Simulation summary

Crystal; Space group; System; Functional; Remark; Result; experiment
SiSbTe3; R-3; -; MACE-MPA-0+D3(BJ) (machine-learned potential); -; volume 31.0 Å³/atom; -
hexagonal Zn2BeSTe2; P6_3mc; ε_biax = +1.5% in the (11-20) plane; PET-OMAD-S (machine-learned potential); -; volume 23.5 Å³/atom; -
BaO4I2; Ccce; -; r²SCAN+D3(BJ)-ATM; -; formation energy -1.17 eV/atom; -
monoclinic ordered K0.5Na0.5InIBr; P2/m; -; GGA-PBEsol; -; electron effective mass 0.37 m_e; -
CaMgZnAl; F-43m; at 3 GPa; LDA; -; volume 18.7 Å³/atom; -
orthorhombic Ti2HfN2; Immm; under an applied pressure of 2.5 GPa; GGA-PBEsol; -; volume 11.9 Å³/atom; -
L12 Ir3V; -; under an applied pressure of 9 GPa; GGA-PBEsol; -; volume 13.4 Å³/atom; Ir3V (Pm-3m) at ambient pressure: volume = 13.85 Å³/atom (diffraction)
baddeleyite-type TiO2; P2_1/c; -; PBEsol+DMFT; -; "largest lasting moment of a d shell in the paramagnet 0.038 μB; largest instantaneous moment of a d shell 1.163 μB"; -
tetragonal AlNi2Mo; P4/mmm; -; GGA-PBEsol; -; volume 12.2 Å³/atom; -
Ag4SnSb; P4/mmm; +1.5% biaxial strain in the (110) plane; r²SCAN+SOC; -; "density of states within about 0.2 eV of the Fermi level 0.335 states/eV per atom; mean in-plane stress, positive in tension 1.102 GPa"; -
L12 AlNi3; -; ε_biax = +1.6% in the (001) plane, all other strains zero; GGA-PBEsol; -; lowest optical phonon at the zone centre (negative if imaginary) 198.7 cm⁻¹; -
tetragonal Ni5SiAs; P4/mmm; under uniaxial strain of -1% in the [001] direction; HSE06; -; volume 11.5 Å³/atom; -
trigonal Ga2Cu2CaLa; P-3m1; -; GGA-PBEsol; -; volume 20.8 Å³/atom; -
orthorhombic W3Ta; Immm; ε_biax = +1% in the (001) plane; GGA-PBEsol; without LO-TO splitting; highest zone-center phonon 213 cm-1; -
trigonal Ru2TiCN2; P-3m1; -; GGA-PBEsol; -; "elastic constant C33 346.9 GPa; elastic constant C44 148.3 GPa; Drude plasma energy (mean over directions) 4.376 eV; Drude plasma energy (in the basal plane) 4.267 eV; Drude plasma energy (along c) 4.588 eV; resistivity times mean free path, ρλ (mean over directions) 10.18 10⁻¹⁶ Ω m²"; -
Y2VAsO8; I-4m2; -; HSE06; -; calculated smallest direct gap 5.059 eV; -
monoclinic Sc2SrO4; P2_1/m; -; HSE06; -; calculated smallest direct gap 5.800 eV; -
rhombohedral ordered Sn0.2Ge0.8S0.2Se0.8; R3m; uniaxial strain ∥ [0001]: -3%, transverse dimensions constant; GGA-PBEsol; doubtful: it relaxed to a cell whose proportions differ from the given one's by over 8%; lowest optical phonon at the zone centre (negative if imaginary) 38.70 cm⁻¹; -
trigonal WZrSe2Te2; P3m1; -; vdW-DF2; -; volume 29.2 Å³/atom; -
hexagonal GaHf2P; P6_3/mmc; -; AM05; -; volume 18.5 Å³/atom; -
orthorhombic V2Hf2CN2; Imm2; -; GGA-PBEsol; -; formation energy -1.06 eV/atom; -
monoclinic ordered Cs1.5Rb0.5AuAs; Pm; lattice parameters set to Cs3RbAu2Sb2 values; r²SCAN; -; "mean distance to the nearest neighbour 3.129 Å; mean distance from the As site to its 2 nearest neighbours 2.509 Å"; -
LiBC; P-6m2; -; HSE06; -; density of states within about 0.2 eV of the Fermi level 0.029 states/eV per atom; -
hexagonal BaHOCl; P6_3mc; lattice parameters set to BaHOBr values; GGA-PBEsol; -; static dielectric constant 8.2; -